Computed values

formula, space group, functional, result, experiment
triclinic Tc2O5F4, "P-1, #2", "an independent-particle absorption spectrum (r2SCAN+rVV10, shifted to HSE06's gap)", birefringence at 589 nm 0.397; RI at 589 nm 2.35; theoretical optical absorption edge minus bandgap 0.10 eV, -
trigonal Au3YF6, "P-31m, #162", r²SCAN, mass density 7.58 g/cc; energy above the convex hull of competing phases 177 meV/atom; E_coh 4.05 eV/atom, -
Bi2S3, R-3m, "r2SCAN, of the electrons alone", birefringence magnitude 0.907; refractive index 3.389, -
Li2IrSi, F-43m, HSE06, theoretical bandgap energy 0.00 eV, -
orthorhombic ZnAs2O3Cl2, "Pnma, #62", r²SCAN, optical dielectric constant 3.74, -
tetragonal FeNi2LiO4, "I4/mmm, #139", "derived from harmonic phonons (r2SCAN+U, with PBE+U's Born charges)", volumetric specific heat at 298 K from r2SCAN+U harmonic phonons 3.63 MJ/(m³·K), -
CsAu3Te2, P-3m1, r²SCAN, magnetization M 0.00 μB per atom, -
hexagonal CuMn2Li4As3, "P63/mmc, #194", mBJ, theoretical Eg^dir − Eg (mBJ) 0.58 eV, -
trigonal Cd2SrO3, "P-3m1, #164", HSE06, formation energy from the elements -1.59 eV/atom, -
pyrite-type copper diselenide, -, r²SCAN, formation energy from the elements -0.13 eV/atom, "CuSe2 (Pnnm): formation enthalpy = -43.1 kJ/mol (at 298 K, by calorimetry)"
rhombohedral BaPH, "R3m, #160", HSE06 with spin-orbit coupling, fraction of the CBM spin texture along a single axis (HSE06) 94 %; HSE06 spin splitting at the conduction band minimum 1 meV; HSE06 band gap including spin-orbit coupling 1.45 eV; HSE06 spin splitting at the valence band maximum 0.000 meV; CBM Rashba splitting coefficient calculated with HSE06 0.10 eV Å; VBM Rashba splitting coefficient calculated with HSE06 0.00 eV Å, -
NaIrS2, R3m, r²SCAN, magnetization M 0.00 μB per atom, -